Compound; Symmetry; Case; Theory; Remark; Result
(111) surface of platinum; -; -; RPBE; -; "lowest energy of exchange with the subsurface layer 0.00 eV; OH adsorption energy minus the scaling prediction 0.24 eV"
K2ZnF4 (dipotassium tetrafluorozincate); Fd-3m; -; r2SCAN; -; computed electronic band gap 5.6 eV
GaSb grown at 700 °C (anion share 0.85) with Zn at a doping level of 10^18.5 cm⁻³; -; -; VASP (PBEsol); in holes, at the solubility limit; base-10 logarithm of the doping limit per cm³ 20.78
6-micron-thick 4H-BN at a doping level of 1e16/cm³; -; -; PBEsol; -; mixing energy relative to the binary end members 6.9 meV per atom
AuGaO2; P63/mmc; -; r2SCAN+rVV10; -; E_form -1.4 eV/atom
CdGd2Mg2Ni2; Cmmm; -; r2SCAN; -; "maximum local magnetic moment 7.08 μ_B; magnetic polarization J 0.00 T; spin polarization ratio at the Fermi energy (absolute value) 0.0 %; energy of the lowest non-ferromagnetic order relative to the ferromagnetic state -12 meV per magnetic atom"
Al2C5Ti2W4; P-6m2; -; r2SCAN; -; "theoretical density 10.26 g cm⁻³; cohesive energy (E_coh) 7.08 eV/atom; electronic DOS g(EF) 0.161 per eV per atom"
CaN2Zn2; P-3m1; -; r2SCAN; -; "Wulff-shape surface energy Σγ_hkl A_hkl/ΣA_hkl 0.97 J m-2; percentage of total facet area from the dominant form in the equilibrium morphology 65 %; equilibrium crystal shape (ECS) flatness 1.06; elongation of the equilibrium crystal shape 1; equilibrium morphology sphericity 0.90; formation energy at a particle size of 5 nm -0.446 eV/atom"
AsAuMg; F-43m; (311) face; r2SCAN; -; surface energy 0.8 J m-2
PdSe36Sn17; P-3m1; -; r2SCAN+rVV10; -; computed electronic band gap 0.9 eV
TlCdCl3 (thallium cadmium trichloride); Pnma; -; HSE06; -; computed minimum direct band gap 4.30 eV
10 um, 1E16/cm3 doped 3C-SiC drift region; -; -; VASP (PBE); an upper limit; tunneling current density at breakdown (log10) -20 A/cm²
AuInPPt4; P4/mmm; -; r2SCAN; -; E_form -0.4 eV/atom
As2H3Sr2Ti2; I4/mmm; (105) face; r2SCAN+rVV10; -; surface energy 1.3 J m-2
CuF6Nb; R-3; -; r2SCAN; -; computed minimum direct band gap 0.94 eV
Ca3TeO6; P21/c; -; a hybrid's calculation of manganese's light (HSE06 ΔSCF on r2SCAN+U's structure, scaled to measurement); -; luminescence energy of divalent manganese 2.14 eV